DFT results

Within LAK, Hf$_2$Ti$_3$N$_5$ in C2/m, #12 is found to have a near-Fermi-level density of states (DOS, window half-width ≈ 0.4 eV) of 0.379 states/eV per atom.
YAg$_4$In in F$\bar{4}$3m, #216 was studied in LDA, where its cell volume per atom equals 18.7 Å³/atom.
Within LDA, a L10 PdZn(101) slab in P4/mmm, #123 (4.4 Å thick film) is found to have a theoretical band gap of 0.00 eV.
Within r2SCAN, a neutral Ge vacancy (site 2 of 5) in Ge4Si in I-4m2 (50-atom cell) is found to have a mean radial displacement of the defect's first coordination shell (positive outward) of -0.283 Å and a displacement d$_{max}$ of the most displaced host atom of 0.394 Å.
Within MACE-MPA-0 (machine-learned potential), the (001) surface of B33 ZrNi in Cmcm (12.2 Å film) is found to have a surface formation energy of 1.75 J/m^2.
A neutral In vacancy (site 2 of 2) in In2Ga5As7 in P1 (28-atom cell, from the pure elements) was studied in PET-OMat-S (machine-learned potential), where its formation energy equals 2.76 eV.
Within SevenNet-l3i5+D3(BJ) (machine-learned potential), monoclinic silver(I) carbonate is found to have a cell volume per atom of 12.6 Å³/atom. As measured, it has a volume of 12.57 Å³/atom (diffraction).
a TiVSi$_4$(010) slab in Amm2, #38 (3.5 Å thick film) was studied in PBEsol, where its work function equals 4.41 eV.
A 2D form of orthorhombic germanium(II) sulfide (3-layer) was studied in HSE06, where its theoretical smallest direct gap equals 2.050 eV. Experiment gives bulk GeS (Pnma) a smallest direct gap of 1.6 eV (single crystal, room-temperature absorption).
Within PBEsol, Ag-site Zn in AgAl$_5$ in C2/m, #12 (1/6 substitution) is found to have a near-Fermi-level density of states (DOS, window half-width ≈ 0.4 eV) of 0.371 states/eV per atom.
a NiCu$_2$(111) slab in Fm$\bar{3}$m, #225 (12.7 Å thick film) was studied in vdW-DF-cx, where its work function equals 5.21 eV.
Within PBEsol, a neutral missing Si atom (site 5 of 5) in CSi$_7$ in Amm2, #38 (32-atom supercell, C-rich conditions) is found to have a formation energy of 1.33 eV.
Within PBEsol, the (10-10) surface of CoNi2Al3 in P-3m1 (10.5 Å film) is found to have a near-Fermi-level density of states (DOS, window half-width ≈ 0.2 eV) of 0.653 states/eV per atom.
RbLi2I3 in Immm, orthorhombic was studied in HSE06@PBE, where its theoretical band gap equals 4.44 eV.
ZrTiO$_4$ (zirconium titanate) in C2/m, #12 was studied in PBE+U, where its theoretical smallest direct gap equals 3.278 eV. In the lab, ZrTiO4 (alloy, Pbcn) shows a band gap of 3.65 eV (diffuse reflectance at room temperature).
a LaRu$_3$SiSb(11$\bar{2}$0) slab in P$\bar{6}$m2, #187 (11.5 Å thick film) was studied in optB88-vdW, where its near-Fermi-level density of states (DOS, window half-width ≈ 0.2 eV) equals 0.833 states/eV per atom.
The (100) surface of In4GaAs5 in Imm2 (8.6 Å film) was studied in PBE, where its surface formation energy equals 0.45 J/m^2.
Within PBE, a FeCu$_3$(110) slab in P4/mmm, #123 (5.4 Å thick film) is found to have a work function of 4.45 eV.
Within r2SCAN, a TaMoO$_4$(001) slab in P2$_1$/c, #14 (9.9 Å thick film) (remark: doubtful: the cells may differ in a second way, such as a distortion that only some of them made, so their differences needn't come from the stated change) is found to have an ionization energy of 5.42 eV.
The (001) surface plane of Pd (palladium) in Fm$\bar{3}$m, #225 (17.6 Å thick film) was studied in rVV10, where its near-Fermi-level density of states (DOS, window half-width ≈ 0.2 eV) equals 2.135 states/eV per atom.
Within PBE, the (111) surface of L12 AlFe3 in Pm-3m (6.2 Å film) is found to have a work function of 4.86 eV.
Within rSCAN, a (0001) film of La (about 9 Å thick) is found to have a work function of 3.25 eV.
Within PBE, Cd$_3$F$_2$Br$_4$ in I4/mmm, #139 (remark: without LO-TO splitting) is found to have a top zone-centre optical mode of 449 cm⁻¹.
Within HSE06@PBE, I-site S in KO$_4$I in I4$_1$/a, #88 (1/4 substitution) is found to have a theoretical largest gap near E$_F$ of 2.470 eV, a theoretical highest occupied to lowest unoccupied eigenvalue gap of 1.301 eV, a net spin magnetic moment per cell of 1 Bohr magnetons and a largest on-site spin moment of 0.154 Bohr magnetons.